DFT results

Calculations on a (110) slab of AuAlS2 in P2/c (15.7 Å thick) with r2SCAN meta-GGA yield a calculated min. direct gap of 1.483 eV.
With r2SCAN+D3(BJ), we obtain for a phosphorus atom occupying an antimony lattice site in a sheet of SbBO3 (1/6 substitution) a substitution energy of -0.21 eV.
With HSE06 hybrid DFT, we obtain for the neutral cesium self-interstitial in Cs3PS3 in R3m (56-site supercell) a calculated maximum gap around the Fermi energy of 1.643 eV, a calculated energy gap between occupied and unoccupied states of 1.153 eV, a total spin magnetic moment of the cell of 1 Bohr magnetons and a largest local magnetic moment (spin contribution) of 0.215 Bohr magnetons.
Calculations on the neutral phosphorus self-interstitial in B4PAsSb2 in Pmm2 (64-site supercell) with r2SCAN meta-GGA yield a largest displacement of a host atom of 1.024 Å.
With r2SCAN meta-GGA, we obtain for a neutral hydrogen interstitial defect in BaCo2Ga9 in P6/mmm (24-site supercell) a largest displacement of a host atom of 0.238 Å.
With HISS, we obtain for Pt substituting for Ir in La3IrO7 in Cmcm (1 in 4) a total spin magnetic moment of the cell of 7 Bohr magnetons and a largest local magnetic moment (spin contribution) of 1.299 Bohr magnetons.
With DFT-LDA, we obtain for a (100) slab of SrRuIrSi2 in I-4m2 (6.2 Å thick) (remark: doubtful: it includes the strain energy of another functional's geometry) a surface energy per unit area of 2.04 J/m2.
With r2SCAN meta-GGA, we obtain for a neutral Si vacancy (site 2 of 4) in Ge3Si7 in I-4m2 (50-atom cell) a mean radial shift ⟨Δr⟩ of the defect's first neighbours (negative if inward) of -0.199 Å and a largest displacement of a host atom of 0.274 Å.
Calculations on a neutral sulfur-on-platinum antisite in PtSTe in C2/m (36-site supercell) with HSE12 yield a density of states N(E) averaged over approximately EF ± 0.4 eV of 0.135 states/eV per atom.
Calculations on NbCoAl5 in P4/mmm with LDA (VWN) yield a density of states N(E) averaged over approximately EF ± 0.4 eV of 0.507 states/eV per atom.
Calculations on a thin film exposing the (11-20) face of BaAlSnH (approximately 11 Å thick, indexed in the ordered unit cell, with I on the outermost H sites) with DFT-LDA yield an ionization potential of 4.45 eV.
With DFT (PBEsol), we obtain for a (10-10) slab of Y6GaAs2 in P-62m (6.8 Å thick) a density of states N(E) averaged over approximately EF ± 0.2 eV of 1.414 states/eV per atom.
Calculations on a sheet of TeS2 in C2 (4 layers) with r2SCAN+D3(BJ) yield an electron effective mass of 0.78 m_0.
Calculations on Lu2Ge2O7 in C2/m with DFT (PBEsol) yield a G_Hill of 51.48 GPa, a Hill Young's modulus EH of 137.2 GPa, an ω_max(Γ) of the simulation cell of 950.9 cm^-1, a Poisson's ratio νH in the Hill approximation of 0.333, a longitudinal sound velocity vl (polycrystalline) of 5.512 km s⁻¹ and an aggregate shear-wave velocity VS of 2.760 km s⁻¹.
With r2SCAN+SOC, we obtain for a neutral hafnium vacancy (site 1 of 3) in Hf6C5 in R-3m (C-rich environment, 33 atoms per supercell) (remark: doubtful: it includes the strain energy of another functional's geometry) a defect formation energy of 1.23 eV.
Calculations on an atomically thin sheet of Po2Bi2S in R-3m (2-layer stack) with rev-vdW-DF2 yield an electron affinity χ of 4.64 eV.
With r2SCAN+SOC, we obtain for a (100) slab of SrCa2Zn2 in I4/mmm (7.4 Å thick) a calculated band gap of 0.00 eV.
With DFT-LDA, we obtain for a (0001) film of Rh2Co (about 13 Å thick ({111} on the underlying cubic axes), with Ru for the outermost Rh) a work function φ of 5.58 eV.
Calculations on a (100) slab of Pt6Ni5Al in C2/m (19.4 Å thick) with HSE06 hybrid DFT yield a magnetization M of 0.63 Bohr magnetons per atom.
With DFT-LDA, we obtain for a neutral Y vacancy in CaYAgAl in F-43m (32-atom cell, from the pure elements) (remark: doubtful: it includes the strain energy of another functional's geometry) a defect formation energy of 2.62 eV.
Calculations on a (110) slab of Si-III (4.7 Å thick hydrogen-passivated film) with r2SCAN meta-GGA yield an ionization potential of 5.18 eV.
Calculations on a neutral titanium-on-cobalt antisite in Ti3Co2Al3 in P-62m (24-atom supercell, referenced to the pure elements) with r2SCAN+rVV10 (remark: doubtful: it includes the strain energy of another functional's geometry) yield a defect formation energy of 2.28 eV.
Calculations on a (100) slab of MgZnSe2 in Pmn21 (10.2 Å thick) with DFT (PBEsol) yield a calculated band gap of 2.23 eV.
Calculations on a neutral nickel-on-gallium antisite (12-fold site) in YNi4Ga6 in P-6m2 (33-site supercell) with HISS yield a density of states N(E) averaged over approximately EF ± 0.4 eV of 0.296 states/eV per atom.
With HSE06 hybrid DFT, we obtain for a (001) slab of Ta6W5Ru in Immm (13.6 Å thick) (remark: doubtful: it includes the strain energy of another functional's geometry) a surface energy per unit area of 3.39 J/m2.
With SCAN, we obtain for chalcopyrite MgSnSb2 a direction-averaged hole mass mh (harmonic mean) of 0.109 m_0.
Calculations on Mg2ZnCdS4 in Cm with HSEsol (remark: doubtful: it includes the strain energy of another functional's geometry) yield a formation energy referenced to the Cm phases of MgCdS2 and MgZnS2 of 2.100 meV atom⁻¹.
Calculations on 2H-MoTe2 with DD-RSH-CAM yield a calculated maximum gap around the Fermi energy of 1.135 eV and a calculated energy gap between occupied and unoccupied states of 1.135 eV. In experiments on MoTe2 (P63/mmc), the band gap is 1.0 eV (indirect, bulk).
With r2SCAN meta-GGA, we obtain for a (110) slab of AuAg in Pmma (12.2 Å thick) a density of states N(E) averaged over approximately EF ± 0.2 eV of 0.271 states/eV per atom.
With MVS, we obtain for a tin atom occupying an antimony lattice site (site 2 of 3) in La2AuSb4 in P-4m2 (with 6.25% tin) a density of states N(E) averaged over approximately EF ± 0.4 eV of 0.384 states/eV per atom.
With HSE12s, we obtain for a sheet of Sb6S4Se2Te3 in Cm (1 layer) (remark: doubtful) an ionization potential of 5.30 eV.
With DFT-LDA, we obtain for Y5Sn3 in I4/mcm (remark: doubtful: it includes the strain energy of another functional's geometry) a ΔHf of -0.75 eV per atom. In the lab, Y5Sn3 (P63/mcm) shows a formation enthalpy of -582.4 kJ/mol (calorimetry).